Calculated properties

Formula; Symmetry; Case; Method; Remark; Result; measured
VMo2WS8; Pmm2; arsenic atom occupying a sulfur lattice site (As_{S}) (next to 1 Mo and 2 W), with 12.5% arsenic; r2SCAN+D3(BJ); -; "unit-cell edge length a 3.166 Å; c 5.517 Å; ⟨dNN⟩ (dopant site, 3-fold coordination) 2.577 Å; volume change per atom 0.550 %"; -
MgO; Fm-3m; (001) slab, 8.5 Å thick film; PW91; -; E_vac − E_CBM 1.75 eV; MgO (Fm-3m): electron affinity = 1 eV
VTiZrN3; P3m1; -; LDA; -; mean density of states in a window of roughly ±0.4 eV centred on EF 0.517 states/eV per atom; -
TiZrHf2Si8; Pm; neutral titanium on the hafnium site (Ti_{Hf}) (site 2 of 2), 24-site supercell, all Δμ = 0 relative to the elemental phases; PBEsol; doubtful: it includes the strain energy of another functional's geometry; formation enthalpy 0.16 eV; -
orthorhombic SnSe; Pnma; atomically thin sheet, layer number N = 1; rev-vdW-DF2; doubtful: the k-points may have missed a band edge, or a crossing of bands; E_vac − E_CBM 3.50 eV; SnSe (orthorhombic (GeS-type, Pnma)): electron affinity = 4.03 eV ((100) face, photoemission plus optical absorption)
L21 Ru2AlTi; -; neutral missing aluminum atom (v_{Al}), 32-site supercell, all Δμ = 0 relative to the elemental phases; PBEsol; -; formation enthalpy 5.06 eV; -
hcp Li; -; (0001) slab, 12.7 Å thick film; PET-MAD-S 1.6 (machine-learned potential); -; E_surf 0.51 J/m²; -
Pt6Si2Ge; P-6; -; PBEsol; -; theoretical electronic band gap 0.00 eV; -